| crystal | symmetry | case | theory | result | experiment |
|---|---|---|---|---|---|
| tetragonal MgCuSn | P42/mmc | - | r²SCAN | formation energy -0.1 eV/atom | - |
| orthorhombic KBCl4 | Pnma | - | HSE | theoretical band gap 7.2 eV | - |
| tetragonal Rb2CrCl6 | I4/mmm | - | r2SCAN+rVV10 | theoretical least direct gap 0.13 eV | - |
| orthorhombic KPtB | Cmce | - | r²SCAN | net magnetic moment 0.0 μB/atom | - |
| hexagonal LaC8 | P6/mmm | - | PBEsol, harmonic | lowest optical phonon at Γ (negative if imaginary) by PBEsol 123 cm⁻¹; highest phonon at Γ without the LO shift by PBEsol 1518 cm⁻¹; lowest phonon among the waves that double the cell (negative if imaginary) by PBEsol -19 cm⁻¹; most imaginary phonon (negative, or 0 if there is none) by PBEsol -19 cm⁻¹; top of the phonon spectrum by PBEsol 1520 cm⁻¹ | - |
| ottemannite (Sn2S3) | - | start: r²SCAN | GW (G₀W₀@r2SCAN) | theoretical band gap 1.7 eV | band gap = 1.15 eV (powder, optical measurement) |
| KSn2SbTe4 | R-3m | - | r2SCAN+rVV10 | volume 34 Å³/atom | - |
| orthorhombic YCoGe2 | Cmcm | - | r²SCAN | volume 18 Å³/atom | - |
| tetragonal CsTlBr2F2 | P4/mmm | - | r²SCAN | net magnetic moment 0.0 μB/atom | - |
| hexagonal TcOs2 | P63/mmc | - | r²SCAN | depth of absorption at 30.4 nm by TDDFT 20.2 nm; depth of absorption at 58.4 nm by TDDFT 3.6 nm; reflectance at 30.4 nm by TDDFT 0.78 %; reflectance at 58.4 nm by TDDFT 42.8 % | - |
| sulvanite-type Cu3VTe4 | - | temperature: 300 | Boltzmann equation in r2SCAN | mean lattice thermal conductivity at 300 K by the Boltzmann equation in r2SCAN 6.36 W/(m K); lattice thermal conductivity in its worst direction at 300 K by the Boltzmann equation in r2SCAN 6.36 W/(m K); ratio of the best direction's lattice thermal conductivity to the worst's at 300 K by the Boltzmann equation in r2SCAN 1.00; mean width of the phonons, as a share of their frequency, at 300 K by the Boltzmann equation in r2SCAN 0.8 %; share of the lattice thermal conductivity that is tunnelling between modes at 300 K by the Boltzmann equation in r2SCAN 1 % | - |
| orthorhombic CrSeBr | Amm2 | - | r2SCAN+rVV10 | density 5.05 g/cm³; energy above competing phases 14 meV/atom; cohesive energy 3.58 eV/atom | - |
| orthorhombic GeI2 | Pnma | - | r2SCAN+rVV10 | lowest optical vibration at Γ 23 cm⁻¹; highest vibration at Γ, with the longitudinal shift 176 cm⁻¹ | - |
| monoclinic Tl2I3Br | C2/m | - | r²SCAN | electronic permittivity 6.58 | - |
| tetragonal CsTl2F3 | I4/mmm | - | r²SCAN | density 7.01 g/cm³; energy above competing phases 52 meV/atom; cohesive energy 3.40 eV/atom | - |
| alpha-UO3 | P-3m1 | - | r2SCAN with spin-orbit coupling | spin splitting at the valence edge in r2SCAN 0.000 meV; Rashba coefficient of the valence edge in r2SCAN 0.00 eV Å; spin splitting at the conduction edge in r2SCAN 0.000 meV; Rashba coefficient of the conduction edge in r2SCAN 0.00 eV Å; valley splitting of the valence edge in r2SCAN 0.000 meV | - |